Computed values

Task: estimate the DFT-HSE06 result for cubic BP (+1.5% [110]/[001] shear strain).
Answer: calculated energy band gap 1.87 eV
Measurements on unstrained BP (F-43m) find a band gap of 2.1 eV (indirect).

Task: estimate the DFT-HSE06 result for AuHf4N2Zn in P-6m2, No. 187.
Answer: formation enthalpy -1.05 eV per atom

Task: estimate the DFT-r2SCAN result for GaAl2PAs2 in P3m1.
Answer: cell volume per atom 22.0 Å³/atom

Q: What does EAM (force field) give for Al7Cu2 in P-31m, No. 162 (remark: without LO-TO splitting)?
A: The highest Γ-point phonon frequency is 283 1/cm.

Task: estimate the DD-r2SCANH result for CdHgSe4Zn2 in P-42m, No. 111 (+4.5% [110]/[001] shear strain).
Answer: calculated minimum direct band gap 1.457 eV

Q: What does DFT-PBEsol give for Bi-I?
A: The near-Fermi-level density of states (DOS, window half-width ≈ 0.2 eV) is 0.113 states/eV per atom.

Task: estimate the DFT-PBEsol result for BaS3Sn2 in I4/mmm, No. 139.
Answer: formation enthalpy -0.97 eV per atom

Task: estimate the DFT-r2SCAN result for As2BaLaNi2 in P-3m1, No. 164.
Answer: cell volume per atom 22.2 Å³/atom

Q: What does optB86b-vdW give for GeO4Sc2 in R-3m, No. 166 (remark: doubtful: it includes the strain energy of another functional's geometry)?
A: The formation enthalpy is -2.23 eV per atom.

Task: estimate the MS1 result for C2Ga2Ti3V in P3m1, No. 156.
Answer: near-Fermi-level density of states (DOS, window half-width ≈ 0.2 eV) 0.411 states/eV per atom

Task: estimate the DFT (LDA) result for ZrCoZn in Cmcm (+1.6% uniaxial strain along [001]).
Answer: near-Fermi-level density of states (DOS, window half-width ≈ 0.2 eV) 0.591 states/eV per atom, energy difference ΔE with respect to the unstrained lattice 1.788 meV per atom and uniaxial normal stress (compression negative) 2.492 GPa

Q: What does DFT-HSE06 give for Zn3S2Te in I-4m2 (-1.5% uniaxial strain along [001], other dimensions held)?
A: The calculated energy band gap is 2.28 eV.

Task: estimate the MN12-L result for GaO3Sc in C2/m, No. 12.
Answer: calculated minimum direct band gap 2.805 eV

Task: estimate the r2SCAN-L result for AgInS2 in P3m1.
Answer: cell volume per atom 21.8 Å³/atom
When AgInS2 (R-3m) is measured, the volume is 19.76 Å³/atom (diffraction).

Q: What does r2SCANh give for AtFr in Pm-3m, No. 221?
A: The cell volume per atom is 54.6 Å³/atom.

Task: estimate the DFT-HSE06 result for Cd5ZnTe3SSe2 in Cm.
Answer: cell volume per atom 30.3 Å³/atom